Simulation summary

According to vdW-DF-cx, gamma-indium(II) selenide (space group R3m) has a formation energy per atom of -0.50 eV per atom. Experimentally, it has a formation enthalpy of -118 kJ/mol, or -0.611 eV per atom (at 298 K).

According to MS2, TlCuO₂ (space group P6₃/mmc) (remark: doubtful) has an electronic density of states near the Fermi level (within about 0.2 eV) of 0.262 states/eV per atom.

At the SevenNet-0 (machine-learned potential) level, MgGe2O5 (space group Cmcm) shows a B0 of 163 GPa.

According to rev-vdW-DF2, PtHfS₄ (space group P2/m) (remark: doubtful: it includes the strain energy of another functional's geometry) has a formation energy per atom of -1.11 eV per atom.

At the GGA-PBE level, Zn₂Cs₂Cl₃Br₃ (space group P6̄m2) (under biaxial strain of +1.2% in the (101̄0) plane) shows an E(ε) − E(0) of 0.684 meV atom⁻¹ and a mean in-plane stress σ∥ (positive = tensile) of 0.377 GPa.

According to GGA-PBEsol, GeSiN₂O (space group Cm) ((001) in-plane biaxial strain of +2%, no out-of-plane cell relaxation) has an effective mass of electrons of 0.44 m_0.

At the GGA-PBE level, Zn₂Mg₅O₇ (space group I4/mmm) (+2.4% [001] uniaxial strain, lateral dimensions fixed) shows an average nearest-neighbor distance ⟨dNN⟩ of 2.139 Å, a d_min(Mg–first shell) of 2.139 Å and a longest Mg–neighbour distance in the first coordination sphere of 2.184 Å.

At the PET-OMat-S (machine-learned potential) level, zinc-blende BP (space group F-43m) shows a formation energy per atom of -0.42 eV per atom. Measurements on it find a formation enthalpy of -27.6 kcal/mol (cubic, 298 K).

At the GGA-PBE level, KCsClI (space group R3m) (applied [11̄00]–[0001] shear of +2.25%) shows an E(ε) − E(0) of 0.589 meV atom⁻¹ and a τ of 0.188 GPa.

At the CHGNet 0.3.0 (machine-learned potential) level, La2TaAsO8 (space group Cm) (-2% biaxial strain in the (001) plane) shows an E(ε) − E(0) of 4.270 meV atom⁻¹ and a mean in-plane stress σ∥ (positive = tensile) of -2.440 GPa.

According to revPBE, AlB2-type zirconium boride has a formation energy per atom of -1.00 eV per atom. In experiments on it, the formation enthalpy is -78 kcal/mol, or -1.13 eV/atom (C32, 298 K).

According to GGA-PBE, γ-titanium monohydride (space group P4₂/mmc) has an electronic density of states near the Fermi level (within about 0.2 eV) of 0.590 states/eV per atom and a Fermi velocity averaged over the Fermi surface of 2.414 10⁵ m/s.

At the rSCAN level, an atomically thin sheet of tin(II) oxide (uniaxial ΔL/L0 = +2% along the in-plane direction orthogonal to a shortest lattice vector) (remark: doubtful: it relaxed to a cell whose proportions differ from the given one's by over 8%) shows a directionally averaged hole effective mass (harmonic mean) of 1.084 m_0, an E(ε) − E(0) of -0.088 meV atom⁻¹ and a 2D uniaxial stress σ (positive in tension) of 0.026 N/m.

At the MACE-MPA-0+D3(BJ) (machine-learned potential) level, O3-NaRhO2 (space group R-3m) (+1.5% biaxial strain in the (0001) plane) shows an average volume per atom of 11.1 Å³ per atom. In the lab, unstrained NaRhO2 (R-3m) shows a volume of 10.75 Å³/atom (diffraction).

According to r²SCAN, zirconium orthogermanate (space group Cmmm) (remark: without LO-TO splitting) has a highest Γ-point phonon frequency of 816 cm^-1. In experiments on ZrGeO4 (I41/a), the highest zone-centre phonon is 802 cm⁻¹ (powder, Raman spectroscopy).

At the PET-MAD-S 1.6 (machine-learned potential) level, PbCsBrCl₂ perovskite (space group P4/mmm) (uniaxial strain ∥ [001]: +1.5%) shows an average volume per atom of 38.8 Å³ per atom.

At the LDA (VWN) level, MoTaV₂C₄ (space group C2/m) shows an electronic density of states near the Fermi level (within about 0.2 eV) of 0.461 states/eV per atom.

At the GGA-PBEsol level, Na3CuO3 (space group P42/mnm) (+0.75% biaxial strain in the (110) plane) (remark: doubtful) shows a calculated band gap of 1.15 eV.

According to DFT-LDA, orthorhombic iron tetraboride has an electronic density of states near the Fermi level (within about 0.2 eV) of 0.319 states/eV per atom.

At the GGA-PBE level, BaSb₂ (space group C2/m) shows a formation energy per atom of -0.67 eV per atom.

According to GGA-PBE, CuRu2P2I2 (space group F-43m) (+1% uniaxial strain along [111]) has an average volume per atom of 21.5 Å³ per atom.

At the GGA-PBEsol level, Ti₂ZrPb₃O₉ (space group Pm) shows an average volume per atom of 13.2 Å³ per atom.

According to WC, HfSiC₂ (space group P3m1) (remark: doubtful) has a directionally averaged hole effective mass (harmonic mean) of 2.545 m_0.

According to GGA-PBE, zinc-blende InP (space group F-43m) has a formation energy per atom of -0.24 eV per atom. In the lab, it shows a formation enthalpy of -88.7 kJ/mol (298 K).